Formula  Symmetry  Case  experimental value  Functional  Remark  Result
Cu  Fm-3m  -  -  revPBE  -  density of states within about 0.2 eV of the Fermi energy 0.289 states/eV per atom; average electron speed at the Fermi level 11.28 10⁵ m/s
monoclinic LaZrFe$_4$Si$_4$  #12  -  -  PBEsol  -  density of states within about 0.2 eV of the Fermi energy 0.798 states/eV per atom
zincblende aluminum phosphide  -  -  -  PBE+D3  -  cell volume per atom 20.6 Å³/atom
cubic barium titanate  -  [110] axis strained uniaxially by +0.5%  unstrained BaTiO3 (P4mm): electronic permittivity 5.8 (square of refractive index); unstrained BaTiO3 (cubic perovskite, Pm-3m): refractive index 2.4 (single crystal, paraelectric phase)  r²SCAN  -  lowest zone-centre optic mode frequency (negative when imaginary) -235.9 cm-1; one-third of the trace of the high-frequency dielectric tensor 6.048; direction-averaged n(0) 2.459
cubic ordered Mg$_{0.75}$Zn$_{0.25}$O  #221  -  -  MACE-MPA-0+D3(BJ) (machine-learned potential)  -  cell volume per atom 9.5 Å³/atom
rhombohedral vanadium(III) fluoride  #167  -  -  WC  -  total magnetic moment per atom 0.50 μB per atom
Na2ZrMoO6  R3  -  -  PBE  doubtful  orientationally averaged effective hole mass (harmonic average) 4.065 m0
Ta2NbN3  Pmc21  -  -  LDA  -  density of states within about 0.4 eV of the Fermi energy 0.126 states/eV per atom
trigonal InGa$_4$AlN$_6$  #156  [0001] axis strained uniaxially by -3%  -  revPBE  -  average electron effective mass 0.18 m0
L10 PtZn  P4/mmm  -  -  rSCAN  -  density of states within about 0.2 eV of the Fermi energy 0.216 states/eV per atom; average electron speed at the Fermi level 11.83 10⁵ m/s
monoclinic CrFeV$_2$O$_8$  #12  -  -  r²SCAN  -  total magnetic moment per atom 0.17 μB per atom
tetragonal LiBiGe$_2$O$_6$  #123  -  -  HSE03  -  calculated bandgap 1.95 eV
orthorhombic InCrO$_3$  #33  ferromagnetic (010) sheets with alternating magnetization  InCrO3 (Pnma): ordered moment 2.5 μB (for Cr, 1.5 K, neutron powder diffraction)  TPSS  -  largest on-site spin moment 2.696 Bohr magnetons
rhombohedral YSc$_2$InN$_4$  #166  biaxially strained by +1% in the (10$\bar{1}$0) plane  -  PBEsol  -  strain perpendicular to the (10$\bar{1}$0) plane -0.563 %
rhombohedral Cs$_2$Zn$_3$ZrF$_{12}$  #166  -  -  LDA  -  formation enthalpy -3.04 eV/atom
trigonal ordered Ge$_{0.5}$Si$_{0.5}$O$_2$  #149  -  -  PBEsol  -  orientationally averaged effective hole mass (harmonic average) 2.093 m0
VSSe  -  2D slab  -  PBEsol  -  total magnetic moment per atom 0.11 μB per atom
hexagonal magnesium sulfide  #186  -  -  r²SCAN  -  calculated bandgap 4.30 eV
orthorhombic WTiO$_4$  #31  -  -  PBE  -  cell volume per atom 11.0 Å³/atom
cubic perovskite cesium cadmium fluoride  -  [110] axis strained uniaxially by -2%  -  PBE  -  cell volume per atom 18.7 Å³/atom
monoclinic ordered HfNbSi$_{1.5}$Ge$_{0.5}$  #6  -  -  PBE  -  density of states within about 0.2 eV of the Fermi energy 0.501 states/eV per atom
cubic La$_2$CrFeO$_6$  #225  -  -  PBEsol  not the ground state; doubtful: it includes the strain energy of another functional's geometry  formation enthalpy -2.61 eV/atom
pyrochlore lanthanum stannate  -  biaxially strained by -3% in the (001) plane  -  PET-MAD-S 1.6+D3(BJ) (machine-learned potential)  -  strain-induced change in total energy 22.63 meV per atom; average of the two in-plane principal stresses (tension taken as positive) -8.967 GPa
In2S2Te  I4/mmm  -  -  PET-MAD-S 1.6 (machine-learned potential)  -  cell volume per atom 24.2 Å³/atom